First-principles data

When A-site-ordered perovskite CCTO is calculated with DFT-PBE, the maximum local spin moment is 0.558 μB. When it is measured, the ordered moment is 0.796 μB (for Cu, 2 K, four-circle neutron diffraction). We ran DFT-r2SCAN on GaCrCa2O5 (space group Ima2) and found that its maximum local spin moment is 2.790 μB.